{"compound": "Ga6N5P", "space_group": "P3m1", "method": "r2SCAN", "density [g/cm3]": 5.665, "average nearest-neighbor distance [Å]": 1.982, "lattice parameter a [Å]": 3.285, "length of lattice vector c [Å]": 16.29, "mean first-shell distance at the Ga site [Å]": 1.982}
{"compound": "hcp Co", "space_group": "P63/mmc", "system": "+0.8% biaxial strain in the (0001) plane", "observed": "unstrained Co (P63/mmc): saturation moment per atom = 1.72 μB (single crystal, Magnetization curves down to 2.4 K)", "method": "PBEsol", "magnetic moment [Bohr magnetons per atom]": 1.6}
{"compound": "HfSnGeSiO8", "space_group": "P-1", "method": "LDA", "calculated VBM–CBM gap [eV]": 2.3}
{"compound": "hexagonal LaCsO2", "space_group": "P63/mmc", "system": "lattice fixed to that of CsInO2", "method": "PBEsol", "calculated minimum direct band gap [eV]": 2.429}
{"compound": "orthorhombic TiHfN", "space_group": "Cmmm", "system": "-0.5% uniaxial deformation along [100]", "method": "PBEsol", "D(E) averaged from about 0.2 eV below to about 0.2 eV above E_F [states/eV per atom]": 0.452, "energy difference ΔE with respect to the unstrained lattice [meV per atom]": 0.393, "tension-positive uniaxial stress [GPa]": -1.770}
{"compound": "SrCaVO4", "space_group": "I4mm", "method": "PBEsol", "lattice parameter a [Å]": 3.740, "length of lattice vector c [Å]": 12.27, "density [g/cm3]": 4.697, "average nearest-neighbor distance [Å]": 2.040, "shortest Sr–neighbor distance in the first coordination shell [Å]": 2.368, "d_max from Sr to its first coordination shell [Å]": 2.653}
{"compound": "tetragonal ordered W0.5Mo0.5O3", "space_group": "P4/nmm", "system": "(110) in-plane biaxial strain of +1%", "method": "HSE06@PBE", "calculated minimum direct band gap [eV]": 1.409}
{"compound": "tetragonal CuGeP2", "space_group": "I-42d", "system": "lattice fixed to that of CuSnP2", "method": "PBE", "calculated VBM–CBM gap [eV]": 0.0}
{"compound": "orthorhombic Co5Ir3", "space_group": "Fmm2", "system": "(100) in-plane biaxial strain of -3.6%", "method": "PBEsol", "remark": "doubtful", "energy difference ΔE with respect to the unstrained lattice [meV per atom]": 54.43}
{"compound": "orthorhombic TaKO3", "space_group": "Pnma", "method": "r2SCAN", "hole conductivity effective mass (directional harmonic mean) [m₀]": 1.740}
{"compound": "tetragonal GaSc2N3", "space_group": "I4/mmm", "method": "r2SCAN", "mean atomic volume [Å^3/atom]": 11}
{"compound": "ordered W0.5Mo0.5Se2", "system": "nanosheet, +2.25% uniaxial strain along the shortest lattice vector", "method": "HSE06", "E_vac − E_CBM [eV]": 3.6}